Simulation summary

NaLiSiH6 (space group F-43m, no. 216) was studied in PBEsol+D3(BJ), where its electron effective mass m* equals 0.48 m0.

Within LDA, zinc monoselenide is found to have a bulk modulus B of 68 GPa. Experiment gives it a bulk modulus of 59.5 GPa (cubic, single crystal, 298 K, from single-crystal elastic constants at constant E).

Within PBEsol, Pt5PdGe2Si (space group Amm2) (at 6 GPa) is found to have an average volume per atom of 14.4 Å³/atom.

Ni3Os (space group I4/mmm, no. 139) was studied in SevenNet-l3i5 (machine-learned potential), where its C44 equals 144.6 GPa, its Hill-averaged Poisson ratio equals 0.360, its longitudinal wave speed cL in a polycrystal equals 5.984 km/s, its polycrystalline transverse sound velocity equals 2.798 km/s and its elastic Debye temperature θD equals 413.6 K.

Within LDA, an isolated sheet of cadmium dichloride (uniaxial ΔL/L0 = +2% along the in-plane direction orthogonal to a shortest lattice vector) is found to have a lowest zone-center optical phonon frequency (negative if imaginary) of 129.1 cm-1.

CaSrTi2O6 (space group Pmm2) (+0.75% uniaxial strain along [100]) was studied in r²SCAN, where its computed band-gap energy equals 2.40 eV.

Within r²SCAN, MgHgIn4S8 (space group F-43m, no. 216) (ε_biax = +4.5% in the (110) plane, all other strains zero) is found to have a hole effective mass mh* harmonically averaged over directions of 1.052 m0, a strain energy Es of 43.98 meV/atom and a mean in-plane stress (negative in compression) of 6.081 GPa.

ScInAl2O6 (space group R3, no. 146) was studied in revTPSS, where its electron effective mass m* equals 0.38 m0.

Ge4SSeTe2 (space group Pmm2, no. 25) was studied in PBE, where its formation enthalpy equals -0.13 eV per atom.

Within GW (G0W0 from PBE), In2SeS (space group P3m1) is found to have a computed band-gap energy of 1.16 eV.

Within SCAN, PtNi3SiGe3 (space group Pm) (-1% biaxial strain in the (001) plane) is found to have a computed band-gap energy of 0.00 eV.

Within revTPSS, an isolated sheet of Zr3Se5S is found to have an electron effective mass m* of 0.39 m0.

Within Stillinger-Weber (force field), tiemannite (mercury(II) selenide) (ε_biax = +4.5% in the (001) plane, all other strains zero) is found to have a lowest zone-center optical phonon frequency (negative if imaginary) of 197.2 cm-1.

Within PBEsol, TiWSi4 (space group F222) is found to have an average volume per atom of 13.6 Å³/atom.

Within PBE+D3(BJ), Bi2AsSe3 (space group P3m1, no. 156) is found to have a mass density of 7.565 g cm⁻³, a mean nearest-neighbour distance of 2.839 Å, a lattice parameter a of 4.081 Å, a c-axis lattice parameter of 22.22 Å and an avg. 1NN shell distance (As site) of 2.787 Å.

Within CHGNet 0.3.0 (machine-learned potential), AgZn (space group Pm-3m) (on the lattice of CuZn) is found to have a shear modulus (VRH average) of 46.62 GPa, a Young's modulus (Voigt–Reuss–Hill average) of 133.2 GPa, a C11 of 337.8 GPa, a C12 of 296.1 GPa, a C44 of 79.29 GPa and a Hill-averaged Poisson ratio of 0.428.

Within MACE-MPA-0 (machine-learned potential), Sc2BiAlO6 (space group R3, no. 146) is found to have a bulk modulus B of 142 GPa.

Li3Au (space group Fm-3m, no. 225) was studied in r2SCAN+D4, where its mean density of states in a window of roughly ±0.2 eV centred on EF equals 0.307 states/eV per atom and its average Fermi velocity equals 7.682 10⁵ m/s.

BaSr2Ti3O9 (space group P-3m1, no. 164) was studied in PBEsol, where its lattice parameter a equals 5.548 Å, its c-axis lattice parameter equals 6.789 Å, its mass density equals 5.506 g cm⁻³, its mean nearest-neighbour distance equals 2.118 Å, its shortest center-to-vertex distance in the O coordination polyhedron equals 1.959 Å and its longest O bond length in the first coordination shell equals 1.966 Å.

Within PW91, lithium manganese(II) phosphate (space group I-4, no. 82) is found to have an average volume per atom of 12.7 Å³/atom. As measured, LiMnPO4 (Pnma) has a volume of 10.81 Å³/atom (diffraction).

Within PBE+U, Mg3B2VO8 (space group Pmc2_1, no. 26) is found to have a magnetization M of 0.07 Bohr magnetons per atom.

Ca2Ru2N3F3 (space group Fmm2, no. 42) was studied in PBE, where its mean density of states in a window of roughly ±0.2 eV centred on EF equals 0.186 states/eV per atom.

cadmium(II) telluride (under uniaxial strain of +1.6% in the [001] direction, other dimensions fixed) was studied in Stillinger-Weber (force field), where its strain energy Es equals 1.207 meV/atom and its σ (uniaxial, tension positive) equals 0.697 GPa.

TiWO5 (space group Amm2) was studied in vdW-DF-C09, where its formation enthalpy equals -2.73 eV per atom.

Within AM05, Cr2Se3 (space group R-3) is found to have a magnetization M of 0.00 Bohr magnetons per atom.

Within PET-OMat-S (machine-learned potential), W2MoO9 (space group P-3m1, no. 164) is found to have a C44 of 193.2 GPa.

paraelectric lithium metatantalate was studied in HSE06@PBE, where its computed band-gap energy equals 5.17 eV. As measured, LiTaO3 (R3c) has a band gap of 4.64 eV (optical absorption edge).

Ga3AlN4 (space group Pm, no. 6) (under +3% shear between [010] and [001]) was studied in LDA, where its electron effective mass m* equals 0.21 m0.

Within PBE, TiNb2MoCo8 (space group P-4m2, no. 115) is found to have a formation enthalpy of -0.12 eV per atom.

An isolated sheet of BiSbSeTe2 was studied in RPBE+D3 (remark: doubtful), where its CBM depth below vacuum equals 4.38 eV.

Ga4P3As (space group P-4m2, no. 115) (-0.8% biaxial strain parallel to (001)) was studied in LDA, where its lattice parameter a equals 3.825 Å, its c-axis lattice parameter equals 10.96 Å, its mass density equals 4.627 g cm⁻³, its mean nearest-neighbour distance equals 2.345 Å, its shortest center-to-vertex distance in the Ga coordination polyhedron equals 2.337 Å and its longest Ga bond length in the first coordination shell equals 2.397 Å.

CdHg2Te3 (space group Imm2) (+2.4% biaxial strain in the (001) plane, other dimensions held) was studied in PBEsol, where its mean nearest-neighbour distance equals 2.862 Å, its shortest center-to-vertex distance in the Cd coordination polyhedron equals 2.860 Å and its longest Cd bond length in the first coordination shell equals 2.862 Å.